First-principles data

DFT (LDA) run on Ni2Au [C2/m], (100) surface, 13.1 Å film finished: net magnetic moment = 0.38 μB/atom
PET-MAD-S 1.6 (machine-learned potential) run on BaCd2CTe [P3m1] finished: volume = 26.0 Å³/atom
DFT-PBE run on SrHF (strontium hydride fluoride) [F-43m] finished: calculated band gap = 4.59 eV
DFT-PBE run on Fe2GeSi [P21] finished: volume = 11.9 Å³/atom
DFT-PBE run on HfTiO4 (hafnium titanate) [I-4m2], (100) surface, thickness t = 7.8 Å finished: calculated smallest direct gap = 3.372 eV
DFT-r2SCAN run on GaAlN2 (11-20) surface [R3m], thickness t = 6.3 Å finished: calculated smallest direct gap = 2.569 eV
PET-OMat-S (machine-learned potential) run on Ti2GeSi3 (100) surface [C2], thickness t = 8.4 Å finished: surface energy = 1.62 J/m2
DFT-PBEsol run on LiFe6SiGe3 [R3m] finished: density of states within about 0.4 eV of the Fermi level = 0.744 states/eV per atom, spin polarisation near the Fermi level = -54.35 %, largest spin moment on one atom = 1.574 μB, energy of mixing from LiFe6Ge4 and LiFe6Si4 in the R-3m structure = -2.321 meV/atom
DFT (LDA) run on TaNbC2 (110) surface [P4/mmm], thickness t = 6.6 Å finished: work function = 3.78 eV
revPBE run on TaNbAsP (100) surface [Imm2], thickness t = 10.0 Å finished: calculated band gap = 0.00 eV
HSE06@PBE run on SiO2 (silicon dioxide) [Cc] finished: calculated smallest direct gap = 7.362 eV; vs measured: SiO2 (P42/mnm): optical gap 8.75 eV (single crystal, 290 K, optical absorption threshold)
DFT-r2SCAN run on ScIn3O6 [R3], Pb substitutional on In (site 3 of 3), 1/12 substitution finished: net spin moment of the cell = 1.001 μB, largest spin moment on one atom = 0.238 μB
DFT-PBEsol run on HfN (hafnium mononitride) [P63mc], (11-20) surface, thickness t = 8.6 Å finished: work function = 3.64 eV; vs measured: HfN (Fm-3m): work function 3.7 eV
DFT-PBEsol run on CdS [P63mc], (10-10) surface, 10.9 Å film finished: electron affinity = 4.68 eV; vs measured: CdS (wurtzite, P63mc): electron affinity 4.73 eV
DFT-PBEsol run on PdNiGe2 (010) surface [Pmc21], thickness t = 18.0 Å finished: density of states within about 0.2 eV of the Fermi level = 0.406 states/eV per atom
DFT-PBEsol run on In2Ga4SeS5, Ge substitutional on Ga (site 1 of 4) in a sheet, 1/12 substitution (remark: doubtful) finished: net spin moment of the cell = 0.500 μB, largest spin moment on one atom = 0.104 μB
DFT-PBEsol run on Zr3C2N (10-10) surface [P-31m], thickness t = 4.9 Å finished: density of states within about 0.2 eV of the Fermi level = 0.555 states/eV per atom
DFT-r2SCAN run on SnSiO4 [Cmmm], (010) surface, 12.9 Å film finished: calculated smallest direct gap = 2.263 eV
SevenNet-0 (machine-learned potential) run on HfSnSi2O8 [I-4m2] finished: formation energy = -2.66 eV/atom
DFT (LDA) run on PdAuSn8 [C222], (010) surface, 11.5 Å film (remark: doubtful) finished: density of states within about 0.2 eV of the Fermi level = 0.431 states/eV per atom
SevenNet-0 (machine-learned potential) run on MnFeCo (11-20) surface [P3m1], thickness t = 4.8 Å finished: surface energy = 2.37 J/m2
DFT-PBEsol run on CdSnS3 [R32], Bi substitutional on Sn, 1/6 substitution (remark: doubtful) finished: density of states within about 0.4 eV of the Fermi level = 0.171 states/eV per atom
DFT-r2SCAN run on CsCl-type LiAg [Pm-3m], (110) surface, 8.9 Å film finished: density of states within about 0.2 eV of the Fermi level = 0.293 states/eV per atom
PET-MAD-S 1.6 (machine-learned potential) run on AuLiGa (110) surface [F-43m], thickness t = 6.4 Å finished: surface energy = 0.63 J/m2